beta-Sn (space group No. 141), -1% isotropic strain within the (001) plane by GGA-PBEsol (remark: without LO-TO splitting) → maximum zone-center phonon frequency (no LO-TO splitting) 139 1/cm [experiment: unstrained Sn (beta-Sn, body-centred tetragonal, I41/amd): highest zone-centre phonon 125.1 cm⁻¹ (300 K, Raman scattering)]
BiSbTe3, free-standing 2D crystal, biaxial in-plane strain ε = +0.5% by GGA-PBEsol (remark: without LO-TO splitting) → maximum zone-center phonon frequency (no LO-TO splitting) 169 1/cm
ordered Si0.5Ge0.5 (space group No. 51), uniaxially strained by -1.6% along [001] by GGA-PBE (remark: without LO-TO splitting) → maximum zone-center phonon frequency (no LO-TO splitting) 470 1/cm [experiment: Si0.5Ge0.5 (diamond-type random alloy, Fd-3m): highest zone-centre phonon 490 cm⁻¹ (film, 300 K, Raman scattering)]
Li2La2PbSi2 (space group No. 36) by PET-OMat-S (machine-learned potential) (remark: without LO-TO splitting) → maximum zone-center phonon frequency (no LO-TO splitting) 430 1/cm
Sn3SiO8 (space group P2) by rigid-ion Morse (force field) (remark: without LO-TO splitting) → maximum zone-center phonon frequency (no LO-TO splitting) 875 1/cm
CrNiSb (space group No. 189) by PET-OMat-S (machine-learned potential) (remark: without LO-TO splitting) → maximum zone-center phonon frequency (no LO-TO splitting) 235 1/cm
Li3PS4 (space group No. 121) by r²SCAN (remark: without LO-TO splitting) → maximum zone-center phonon frequency (no LO-TO splitting) 535 1/cm
Sr2TiHfO6 (space group No. 38) by MACE-MPA-0 (machine-learned potential) (remark: without LO-TO splitting) → maximum zone-center phonon frequency (no LO-TO splitting) 778 1/cm